DFT results

Within GGA-PBE, GeN4Sn2 [I-42d] (at a pressure of 16 GPa) (remark: without LO-TO splitting) is found to have a highest zone-center phonon of 772 cm⁻¹. defect chalcopyrite ZnGa2Se4 [I-4] (+1% biaxial strain in the (001) plane) was studied in GGA-PBE (remark: without LO-TO splitting), where its highest zone-center phonon equals 237 cm⁻¹. In the lab, unstrained ZnGa2Se4 (I-4) shows a highest zone-centre phonon of 259 cm⁻¹ (room-temperature Raman). Within PET-OMat-S (machine-learned potential), Ge3Si [P-4m2] (-0.75% uniaxial strain along [100]) (remark: without LO-TO splitting) is found to have a highest zone-center phonon of 385 cm⁻¹. Hg3S8Zn5 [P3m1] was studied in Stillinger-Weber (force field) (remark: without LO-TO splitting), where its highest zone-center phonon equals 455 cm⁻¹. wurtzite beryllium sulphide [P63mc] (at a pressure of 10 GPa) was studied in GGA-PBEsol (remark: without LO-TO splitting), where its highest zone-center phonon equals 676 cm⁻¹. In2LiRu [Fm-3m] (biaxially strained by +1.5% in the (110) plane) was studied in GGA-PBEsol (remark: without LO-TO splitting), where its highest zone-center phonon equals 357 cm⁻¹. Within PET-OMat-S (machine-learned potential), tribasic sodium phosphate [I-42m] (remark: without LO-TO splitting) is found to have a highest zone-center phonon of 954 cm⁻¹. Within PET-OMat-S (machine-learned potential), Co2ILa2 [P-6m2] (remark: without LO-TO splitting) is found to have a highest zone-center phonon of 221 cm⁻¹. AsIn2P [P-4m2] (uniaxially strained by +2% along [001], zero transverse strain) was studied in GFN1-xTB (tight binding) (remark: without LO-TO splitting), where its highest zone-center phonon equals 315 cm⁻¹. Within GGA-PBE, Si3Sn [P-4m2] (biaxially strained by +1% in the (110) plane) (remark: without LO-TO splitting) is found to have a highest zone-center phonon of 437 cm⁻¹. rutile ferrous fluoride [P42/mnm] (-0.5% [001] uniaxial strain) was studied in GGA-PBE (remark: without LO-TO splitting), where its highest zone-center phonon equals 464 cm⁻¹. Experimentally, unstrained FeF2 (P42/mnm) has a highest zone-centre phonon of 494 cm⁻¹ (Raman). AgCl6CsKSc [F-43m] was studied in PET-OMAD-S (machine-learned potential) (remark: without LO-TO splitting), where its highest zone-center phonon equals 303 cm⁻¹. Within SevenNet-l3i5 (machine-learned potential), LiNaO6Ta2 [Cmmm] (remark: without LO-TO splitting) is found to have a highest zone-center phonon of 871 cm⁻¹. HgS3SeZn3 [P3m1] was studied in MACE-MPA-0 (machine-learned potential) (remark: without LO-TO splitting), where its highest zone-center phonon equals 309 cm⁻¹. Within GGA-PBE, LiNaO [I4/mmm] (remark: without LO-TO splitting) is found to have a highest zone-center phonon of 561 cm⁻¹. Within SevenNet-0 (machine-learned potential), Ce2GdO3 [P-3m1] (remark: without LO-TO splitting) is found to have a highest zone-center phonon of 394 cm⁻¹.